PbTiO$_{2}$Se (No. 123) was studied in DFT-r2SCAN, where its volume equals 16.5 Å³/atom. GaAl$_{5}$As$_{6}$ (No. 25) (+3% biaxial strain in the (001) plane) was studied in PET-OMat-S+D3(BJ) (machine-learned potential), where its volume equals 23.4 Å³/atom. HfTa$_{3}$C$_{2}$N$_{2}$ (No. 156) was studied in MACE-MPA-0 (machine-learned potential), where its volume equals 11.4 Å³/atom. Within DFT-PBEsol, SrGeTi$_{2}$O$_{6}$ (No. 99) is found to have a volume of 12.8 Å³/atom. Within DFT-r2SCAN, SnSiO$_{4}$ (No. 14) is found to have a volume of 9.8 Å³/atom. anti-CdI2-type Ti$_{2}$O (-4.5% biaxial strain in the (0001) plane) was studied in GFN1-xTB (tight binding), where its volume equals 11.9 Å³/atom. ZrAgGe (No. 139) was studied in DFT-PBEsol, where its volume equals 17.9 Å³/atom. Experimentally, MgAg (Pm-3m) has a volume of 18.16 Å³/atom (diffraction). MgAg (P3m1) was studied in SevenNet-0 (machine-learned potential), where its volume equals 19.4 Å³/atom.